## La2Pb (P6_3/mmc)
DFT-r2SCAN results
lowest optical phonon at the zone centre (negative if imaginary): -73.53 cm⁻¹

## Ge2NI, sheet
DFT-PBE results
lowest optical phonon at the zone centre (negative if imaginary): -42.35 cm⁻¹

## trigonal Te (P3221)
PBEsol+D3 results
lowest optical phonon at the zone centre (negative if imaginary): 77.87 cm⁻¹

## fluorite-type CoSi2 (Fm-3m)
vdW-DF-cx results
lowest optical phonon at the zone centre (negative if imaginary): 342.7 cm⁻¹

## CaF2 (Fm-3m), under biaxial strain of +2% in the (001) plane, other dimensions fixed
DFT-PBEsol results
lowest optical phonon at the zone centre (negative if imaginary): 226.5 cm⁻¹

## Hf3Si3N8 (Pm)
PET-OMat-S (machine-learned potential) results
lowest optical phonon at the zone centre (negative if imaginary): -123.5 cm⁻¹

## B1 TaC, +1.5% uniaxial deformation along [001]
DFT-PBE results
lowest optical phonon at the zone centre (negative if imaginary): 501.1 cm⁻¹

## cubic TiS2 (Fd-3m), +2.25% equibiaxial strain in (001)
PET-OMAD-S+D3(BJ) (machine-learned potential) results
lowest optical phonon at the zone centre (negative if imaginary): 116.8 cm⁻¹

## IrNi3 (R-3m)
SevenNet-0 (machine-learned potential) results
lowest optical phonon at the zone centre (negative if imaginary): 69.49 cm⁻¹

## Al4TeSe2S (R3m)
DFT (LDA) results
lowest optical phonon at the zone centre (negative if imaginary): 22.09 cm⁻¹

## Li2MgPb (Fm-3m), fixed Li2CdPb cell
DFT (LDA) results
lowest optical phonon at the zone centre (negative if imaginary): 146.6 cm⁻¹

## ThGeO4 (I41/a), -1.5% biaxial strain in the (001) plane
DFT-r2SCAN results
lowest optical phonon at the zone centre (negative if imaginary): 110.0 cm⁻¹
mean electronic relative permittivity: 4.098
long-wavelength refractive index (mean over directions): 2.024
birefringence (extraordinary less ordinary index): 0.013
experiment: unstrained ThGeO4 (I41/amd): refractive index = 1.954 (at 589 nm, along c, polarizing microscope)

## Mg2ZnO3 (P-3m1), -2.4% uniaxial deformation along [0001]
DFT-r2SCAN results
lowest optical phonon at the zone centre (negative if imaginary): 152.6 cm⁻¹
mean electronic relative permittivity: 3.445
long-wavelength refractive index (mean over directions): 1.856
birefringence (extraordinary less ordinary index): -0.035

## FeB2 (Pnma), under biaxial strain of +2% in the (010) plane, other dimensions fixed
PET-OMat-S+D3(BJ) (machine-learned potential) results
lowest optical phonon at the zone centre (negative if imaginary): 212.4 cm⁻¹

## L10 NiCu, -2.4% equibiaxial strain in (001)
DFT-r2SCAN results
lowest optical phonon at the zone centre (negative if imaginary): 188.8 cm⁻¹

## TiVGe2 (Pmmm)
PET-MAD-S 1.6 (machine-learned potential) results
lowest optical phonon at the zone centre (negative if imaginary): -37.00 cm⁻¹